Calculated properties

Rb2Zn3Se4O12 in P2_1/c, no. 14
functional: GGA-PBEsol
atomic volume: 17.5 A^3/atom
experiment: volume 17.32 Å³/atom (293 K, diffraction)

perovskite TiYO3
functional: revTPSS
μ_spin(Ti): 0.62 Bohr magnetons
experiment: ordered moment 0.753 μB (for Ti, the component along the 7.6 Å axis, at 2 K, by neutron diffraction, on a powder)

Ni3Ce7 in P6_3mc, no. 186
functional: RPBE
aggregate shear modulus: 17.2 GPa
Young's modulus (isotropic average): 43.4 GPa
Poisson's ratio (polycrystalline average): 0.260
elastic modulus C11: 51.9 GPa
elastic modulus C12: 19.3 GPa
elastic modulus C13: 17.0 GPa

MnP-type CrAs
functional: vdW-DF3-opt2
μ_spin(Cr): 1.98 Bohr magnetons
μ_spin(As): 0.01 Bohr magnetons
experiment: ordered moment 1.67 μB (MnP type, for Cr, double-helix order)

C14 Al2Zr in P6_3/mmc, no. 194
functional: RPBE
atomic volume: 18.1 A^3/atom

chalcopyrite GaAgS2
functional: vdW-DF-cx
compressional wave velocity v_p: 4.39 km/s
transverse speed of sound: 1.88 km/s
θ_D: 226 K
experiment: Debye temperature 255 K (T -> 0 K)

FeCuSe2 in P-42m, no. 111
functional: revPBE
μ_spin(Fe): 2.92 Bohr magnetons

rock-salt LaN in Fm-3m, no. 225
functional: BEEF-vdW
formation enthalpy: -1.29 eV atom⁻¹
experiment: formation enthalpy -72 kcal/mol (298 K)